## rocksalt CsH (Fm3̄m, cubic)
PET-OMAD-S (machine-learned potential) results
volume: 30.6 Å³ per atom
measured: volume 32.40 Å³/atom (diffraction)

## alpha-Ta₅Si₃ (I4/mcm, tetragonal), -1% equibiaxial strain in (110)
PET-OMAD-S (machine-learned potential) results
volume: 15.4 Å³ per atom
measured: unstrained Ta5Si3 (I4/mcm): volume 15.44 Å³/atom (diffraction)

## CoNi₂Si₆ (P3̄m1, trigonal)
DFT (PBE) results
volume: 13.1 Å³ per atom

## PtPdSi2 (Pmn21)
PET-MAD-S 1.6 (machine-learned potential) results
volume: 14.9 Å³ per atom

## gamma-TiCu (P4/nmm, tetragonal), under uniaxial strain of +0.8% in the [100] direction
DFT (PBE) results
volume: 14.5 Å³ per atom
measured: unstrained TiCu (P4/nmm): volume 14.22 Å³/atom (diffraction)

## Li₃As (Pm3̄m, cubic)
DFT (PBEsol) results
volume: 15.2 Å³ per atom
measured: Li3As (P63/mmc): volume 16.27 Å³/atom (diffraction)

## CsRbCl2 (P-3m1), +3% biaxial strain in the (0001) plane
MACE-MPA-0 (machine-learned potential) results
volume: 41.9 Å³ per atom

## ordered Ge₀.₁Si₀.₉ (R3m, rhombohedral)
DFT (PBE) results
volume: 20.7 Å³ per atom

## ZrSiC2 (P63mc)
PET-OMat-S (machine-learned potential) results
volume: 13.6 Å³ per atom

## Nb3V3As2 (R32)
SevenNet-l3i5 (machine-learned potential) results
volume: 15.4 Å³ per atom

## IrCu (Cmmm, orthorhombic)
MACE-MPA-0 (machine-learned potential) results
volume: 13.7 Å³ per atom

## ZnSnO₃ (C2/m, monoclinic), under uniaxial strain of +3% in the [001] direction
rigid-ion Morse (force field) results
volume: 12.2 Å³ per atom

## AlGa₅N₆ (P6̄m2, hexagonal)
DFT-LDA results
volume: 12.8 Å³ per atom

## Ti₃WIrCu₅ (Amm2, orthorhombic)
DFT-LDA results
volume: 13.1 Å³ per atom

## B2 MgAg (Pm-3m)
DFT (PBE) results
volume: 18.7 Å³ per atom
measured: volume 16.85 Å³/atom (diffraction)

## SnSi₂ (I4/mmm, tetragonal)
DFT (PBEsol) results
volume: 18.7 Å³ per atom

## ordered InTe₀.₅S₀.₅ (R3̄m, rhombohedral), at 1.5 GPa
PET-OMat-S (machine-learned potential) results
volume: 26.1 Å³ per atom

## ZrWO₅ (Amm2, orthorhombic)
PET-OMAD-S (machine-learned potential) results
volume: 14.2 Å³ per atom

## MgZnHfSnO₆ (R3, rhombohedral), under uniaxial strain of +1.2% in the [0001] direction
DFT (PBEsol) results
volume: 11.4 Å³ per atom

## pyrochlore Bi2Sn2O7 (Fd-3m)
DFT-LDA results
volume: 13.3 Å³ per atom

## HfSnO4 (P-4m2)
r2SCAN+SOC results
volume: 11.3 Å³ per atom

## HfTa₂NbC₄ (Cmmm, orthorhombic), under uniaxial strain of -1.5% in the [100] direction
PET-OMat-S (machine-learned potential) results
volume: 11.5 Å³ per atom

## LaPt5 (P6/mmm), -3% biaxial strain in the (0001) plane
DFT (PBEsol) results
volume: 17.6 Å³ per atom
measured: unstrained LaPt5 (P6/mmm): volume 18.42 Å³/atom (diffraction)

## CuNi (P6̄m2, hexagonal)
DFT (PBE) results
volume: 11.4 Å³ per atom

## KLaRu₂O₆ (Amm2, orthorhombic), +3% equibiaxial strain in (001)
MACE-MPA-0+D3(BJ) (machine-learned potential) results
volume: 12.7 Å³ per atom

## NbTa₂O₆ (P3̄m1, trigonal), +1.2% equibiaxial strain in (0001)
DFT (PBE) results
volume: 10.5 Å³ per atom

## PtNiSi₂ (Pmn2₁, orthorhombic), -3.6% equibiaxial strain in (010)
DFT (PBE) results
volume: 13.4 Å³ per atom

## Ge₂SbGaSe₅ (P3m1, trigonal)
rev-vdW-DF2 results
volume: 23.5 Å³ per atom

## SrGa₂Al₂ (Imm2, orthorhombic)
DFT (PBE) results
volume: 22.1 Å³ per atom

## Li₆NBr₃ (I4/m, tetragonal), under uniaxial strain of -3% in the [100] direction
CHGNet 0.3.0 (machine-learned potential) results
volume: 17.9 Å³ per atom
measured: unstrained Li6NBr3 (Fm-3m): volume 17.59 Å³/atom (diffraction)

## t-Te
PBEsol+D3(BJ) results
volume: 30.0 Å³ per atom
measured: volume 33.94 Å³/atom (diffraction)

## In2GaSe3 (C2/m), -1.5% biaxial strain in the (001) plane
PBE+D3(BJ) results
volume: 24.9 Å³ per atom